DFT results

formula  space group  expt.  theory  n$_{r2SCAN}$  birefringence Δn (r2SCAN)
KZn2(BO3)Cl2  R32  -  r2SCAN, on the structure from r2SCAN, of the electrons alone, at long wavelengths  1.548  0.003
Li$_2$CdGeS$_4$  Pmn2$_1$, orthorhombic  -  r2SCAN, on the structure from r2SCAN, of the electrons alone, at long wavelengths  2.131  0.117
Sr2Bi4Ti5O18  Aea2  -  r2SCAN, on the structure from HSE06, of the electrons alone, at long wavelengths  2.402  0.087
MgBeSn$_2$P$_4$  I$\bar{4}$, tetragonal  -  r2SCAN, on the structure from B3LYP, of the electrons alone, at long wavelengths  3.060  0.009
wurtzite ZnS  P63mc  ZnS (cubic, F-43m): refractive index 2.35 (at 633 nm, bulk); ZnS (wurtzite, P63mc): size of the birefringence 0.02  r2SCAN, on the structure from HSEsol, of the electrons alone, at long wavelengths  2.321  0.021
Na$_2$SeO$_4$  Fddd, orthorhombic  refractive index 1.534 (powder, at 589 nm, greatest principal value, grain immersion)  r2SCAN, on the structure from HSE06, of the electrons alone, at long wavelengths  1.531  0.023
B20 RuSi  -  -  r2SCAN, on the structure from r2SCAN0, of the electrons alone, at long wavelengths  5.836  0.000
Sr$_4$Cu$_2$O$_7$  P2$_1$/c, monoclinic  -  r2SCAN, on the structure from HSE06, of the electrons alone, at long wavelengths  2.433  0.151